trigonal Cu$_{2}$PbS$_{5}$Sn in P3m1 | DFT-LDA | mean atomic volume 18.1 Å³/atom
trigonal Pb$_{2}$SeSnTe$_{2}$ in P-3m1 | PET-OMat-S (machine-learned potential) | C44 34.20 GPa | ν$_{H}$ 0.290 | speed of sound (longitudinal, polycrystalline) 3.041 km s⁻¹ | speed of sound (shear waves, polycrystal) 1.655 km s⁻¹ | Debye temperature Θ$_{D}$ from the average sound velocity 171.7 K
tetragonal GaO$_{4}$SrY in I4mm, P = 12 GPa | PET-MAD-S 1.6 (machine-learned potential) | mean atomic volume 11.7 Å³/atom
cubic I$_{3}$KSn | PET-MAD-S 1.6 (machine-learned potential) | mean atomic volume 47.4 Å³/atom
CuPt-ordered GaInSb$_{2}$ | WC (remark: without LO-TO splitting) | highest-frequency Γ mode without LO–TO splitting 209 cm-1
orthorhombic InPPt$_{2}$ in Pmn2$_{1}$, under uniaxial strain of +2% in the [001] direction | PET-OMAD-S (machine-learned potential) | mean atomic volume 16.8 Å³/atom
trigonal Se$_{8}$TaTi$_{3}$ in P-3m1, (0001) biaxial strain, ε = +1.2% | GFN1-xTB (tight binding) (remark: doubtful: it relaxed to a cell whose proportions differ from the given one's by over 8%) | calculated band gap 0.00 eV
tetragonal CoFeNiTi in P4mm | DFT (PBE) | DOS within ~0.2 eV of E$_{F}$ 0.884 states/eV per atom | mean Fermi speed 1.964 10⁵ m/s | spin polarization ratio near the Fermi energy -60.10 % | largest local spin magnetic moment μ$_{spin}$ 2.129 Bohr magnetons
tetragonal LiRh$_{2}$Si$_{2}$ in P4/mbm | rSCAN | mean atomic volume 13.4 Å³/atom
orthorhombic Ba$_{2}$O$_{6}$SnTi in Pmm2, under uniaxial strain of +1.5% in the [001] direction | rigid-ion Morse (force field) (remark: doubtful) | E$_{strained}$ − E$_{unstrained}$ 1.579 meV/atom | σ$_{uniaxial}$ (tensile > 0) 2.485 GPa
InAl2GaS6 in Cm | SevenNet-0 (machine-learned potential) (remark: doubtful: it relaxed to a cell whose proportions differ from the given one's by over 8%; without LO-TO splitting) | highest-frequency Γ mode without LO–TO splitting 446 cm-1
NiPS$_{3}$, freestanding sheet, in-plane strain: +1.5%, biaxial | PET-OMAD-S (machine-learned potential) | lowest ω$_{opt}$(Γ) (< 0 if imaginary) 65.66 cm-1
monoclinic Al$_{2}$Ga$_{2}$N$_{3}$Sb in Pm, under biaxial strain of -2.25% in the (001) plane, other dimensions fixed | LAK | DOS within ~0.2 eV of E$_{F}$ 0.081 states/eV per atom
rhombohedral C$_{2}$PbSi in R3m, under biaxial strain of -3% in the (0001) plane, other dimensions fixed | PBE0@PBE | calculated minimum direct band gap 2.065 eV
Ge2TiZrO6 in P4/mmm | r2SCAN meta-GGA (remark: doubtful) | hole effective mass m$_{h}$* harmonically averaged over directions 1.626 m_0
L12 Ni3Fe in Pm-3m, +1% uniaxial strain along [001] | DFT (PBE) | net spin moment 1.16 μB/atom; vs experiment: unstrained Fe0.25Ni0.75 (Pm-3m): saturation moment per atom 1.22 μB (single crystal, 300 K, atomically ordered, volume magnetization)
tetragonal CuMo in P4/nmm, in the TiCu lattice | DFT (PBEsol) | DOS within ~0.2 eV of E$_{F}$ 0.663 states/eV per atom | mean Fermi speed 3.559 10⁵ m/s | orientationally averaged unscreened plasma frequency 5.070 eV | unscreened plasma energy in the basal plane 5.334 eV | ħω_p,c 4.494 eV | orientation-averaged ρλ product 9.774 10⁻¹⁶ Ω m²
trigonal FeIr$_{3}$Ni$_{2}$Si$_{3}$ in P3m1 | r2SCAN meta-GGA | DOS within ~0.2 eV of E$_{F}$ 0.480 states/eV per atom | spin polarization ratio near the Fermi energy -14.09 % | largest local spin magnetic moment μ$_{spin}$ 2.461 Bohr magnetons
monoclinic Al$_{3}$Ga$_{3}$In$_{2}$N$_{8}$ in Pm, Pm configuration, 43% heteroatomic pairs | r2SCAN meta-GGA | mean atomic volume 12.0 Å³/atom
wurtzite SiGe in P63mc, +4.5% biaxial strain in the (0001) plane | GFN1-xTB (tight binding) | mean atomic volume 24.8 Å³/atom
monoclinic AuBi$_{2}$NiSn$_{6}$ in C2 | r2SCAN+rVV10 | DOS within ~0.2 eV of E$_{F}$ 0.424 states/eV per atom
monoclinic BiPd in P2$_{1}$/c | DFT (PBE) | min. NN distance for Pd 2.885 Å
2H-MoTe$_{2}$, under biaxial strain of +1.5% in the (0001) plane, other dimensions fixed | GLLB-SC (remark: doubtful) | electron band mass 0.54 m_0
tetragonal CoIrNiSi$_{6}$ in I4mm, P = 3 GPa | DFT (PBE) | unit-cell edge length a 3.837 Å | cell length c 16.70 Å | ρ 6.460 g cm⁻³ | average nearest-neighbor distance 2.338 Å | d$_{min}$(Ir–first shell) 2.437 Å | d$_{max}$ from Ir to its first coordination shell 2.468 Å
tetragonal AsIn$_{4}$P$_{2}$Sb in P-4m2, (001) biaxial strain, ε = -0.75% | MACE-MPA-0 (machine-learned potential) | E$_{strained}$ − E$_{unstrained}$ 0.625 meV/atom | mean in-plane stress σ$_{∥}$ (positive = tensile) -0.453 GPa
hexagonal Ga$_{2}$SeTe in P-6m2, under uniaxial strain of +1.6% in the [1-100] direction | PBE+D3(BJ) | E$_{strained}$ − E$_{unstrained}$ 1.503 meV/atom | σ$_{uniaxial}$ (tensile > 0) 1.125 GPa
monoclinic AlN$_{6}$Sc$_{2}$Y$_{3}$ in Cm | SCAN (remark: doubtful: it includes the strain energy of another functional's geometry) | formation energy from the elements -1.83 eV per atom
tetragonal CNbSiTi in P4/mmm | DFT (PBE) | DOS within ~0.2 eV of E$_{F}$ 0.451 states/eV per atom | mean Fermi speed 4.798 10⁵ m/s
Mo2Se3Te in P3m1, -1.2% biaxial strain in the (0001) plane | PBE+D3(BJ) | hole effective mass m$_{h}$* harmonically averaged over directions 1.401 m_0 | E$_{strained}$ − E$_{unstrained}$ 4.091 meV/atom | mean in-plane stress σ$_{∥}$ (positive = tensile) -2.564 GPa
rhombohedral CoPd in R-3m, P = 3 GPa | DFT (PBEsol) | DOS within ~0.2 eV of E$_{F}$ 1.075 states/eV per atom | mean Fermi speed 3.600 10⁵ m/s | spin polarization ratio near the Fermi energy -73.60 % | largest local spin magnetic moment μ$_{spin}$ 1.871 Bohr magnetons; vs experiment: CoPd (alloy, Fm-3m) at ambient pressure: ordered moment 2 μB (for Co, neutron diffuse scattering)
Cs2AgCrF6 in P-3m1 | PBE+U | net spin moment 0.30 μB/atom
AuCu3-type LaSn$_{3}$ | MACE-MPA-0 (machine-learned potential) | mean atomic volume 27.7 Å³/atom; vs experiment: volume 27.34 Å³/atom (diffraction)